(100)-oriented orthorhombic Ag3Sn surface, 9.5 Å film by WC (remark: doubtful: it includes the strain energy of another functional's geometry) -> surface energy σ 0.74 J/m²
W2Mo2Se3Te5 in Pm, As(Te) defect (site 3 of 5), 1 in 10 by r²SCAN+D3(BJ) -> cell parameter a 6.155 Å, cell parameter along the b axis 3.397 Å, c 13.48 Å, avg. dopant–NN distance (3 neighbors) 2.537 Å, volumetric strain based on volume per atom -2.320 %
Li2AuGa in F-43m, Au(Li) (q = 0) defect (next to 4 Ga and 4 Li), 32-atom cell by DFT-LDA -> density of electronic states g(E) within roughly 0.4 eV on either side of the Fermi level 0.291 states/eV per atom
H2NiO2 in P-3m1 by rev-vdW-DF2 -> V/N 7.6 A^3/atom; vs lab value: volume = 7.80 Å³/atom (293 K, diffraction)
V2CO2 in I-4m2 by PBE+D3(BJ) -> density of electronic states g(E) within roughly 0.2 eV on either side of the Fermi level 0.760 states/eV per atom, degree of spin polarisation around EF 46.46 %, maximum spin magnetic moment on a single atom 0.384 μB
CeNi2GaAs in I4mm by MACE-MPA-0 (machine-learned potential) -> stiffness matrix element C44 32.75 GPa
Ba4Se3S5 in P1, As(S) defect (site 4 of 5), 1 in 15 by PET-OMAD-S+D3(BJ) (machine-learned potential) -> substitutional energy 1.77 eV
SnGeO4 in Cmmm, V(O) (q = 0) defect (next to 2 Ge and 1 Sn), 24-atom cell, from the pure elements by MACE-MPA-0 (machine-learned potential) -> formation enthalpy 3.69 eV
Mg2ZnO3 in P-6m2 by AM05 -> calculated max. energy gap near EF 2.033 eV, calculated highest occupied to lowest unoccupied eigenvalue gap 2.033 eV
GaTeCl in Pnnm, sheet, 1 layer by PBE+D3(BJ) -> electron effective mass m* 0.31 mₑ
t-LaNbO4 by HSE06@PBE -> calculated lowest direct band-gap energy E_dir 6.236 eV; vs lab value: LaNbO4 (monoclinic fergusonite, C2/c): band gap = 4.35 eV (powder, UV-vis diffuse reflectance)
In2Ga4PSb5 in Pm, V(Ga) (q = 0) defect (site 4 of 4), 24-atom cell, from the pure elements by DFT (PBE) -> formation enthalpy 2.26 eV
In3GaPAs3 in R3m, As(P) (q = 0) defect, 32-atom cell by DFT (PBE) -> calculated highest occupied to lowest unoccupied eigenvalue gap 0.000 eV
(110)-oriented L10 NiCu surface in P4/mmm, 10.5 Å film by DFT (PBE) -> E_vac − EF 4.91 eV
cotunnite (PbCl2), (010) surface, 6.7 Å film by DFT (PBE) (remark: doubtful: it includes the strain energy of another functional's geometry) -> surface energy σ 0.08 J/m²
(001)-oriented tetragonal GeO2 surface, 4.3 Å film by DFT-LDA -> VBM depth below vacuum 7.05 eV
TaMoN2 in P3m1, Mo(Ta) (q = 0) defect (site 2 of 2), 32-atom cell, from the pure elements by DFT (PBEsol) -> formation enthalpy 0.79 eV
(010)-oriented Ag4GeCS6 surface in Cm, 5.9 Å film by DFT (PBE) -> surface energy σ 0.09 J/m²
(10-10)-oriented wurtzite MgO surface in P63mc, 5.7 Å film by SevenNet-l3i5 (machine-learned potential) -> surface energy σ 1.19 J/m²; vs lab value: MgO (Fm-3m): mean surface energy = 1.04 J/m² (total surface energy, extrapolated to 0 K, heat of solution)
Ga2AlN2As in P3m1, Al(Ga) (q = 0) defect (4-fold site), 24-atom cell, from the pure elements by DFT-LDA (remark: doubtful: it includes the strain energy of another functional's geometry) -> formation enthalpy -0.82 eV
Sc2In2GaN5 in Cm, V(N) (q = 0) defect (site 2 of 5), 30-atom cell by r2SCAN meta-GGA -> total spin magnetic moment of the cell 1 μB, maximum spin magnetic moment on a single atom 0.066 μB
zinc-blende InAs in F-43m, neutral Li interstitial, 32-atom cell by DFT (PBEsol) -> calculated highest occupied to lowest unoccupied eigenvalue gap 0.000 eV
TlGeF3, Pb(Tl) defect in a sheet, 1 in 4 by DFT (PBEsol) (remark: doubtful) -> EA 3.22 eV
delta-GaSe in P63mc, sheet, 2 layers by PBE+D3(BJ) -> mean nearest-neighbour distance 2.462 Å, thickness d from the bottommost to the topmost atom 12.76 Å, mean interlayer distance 7.947 Å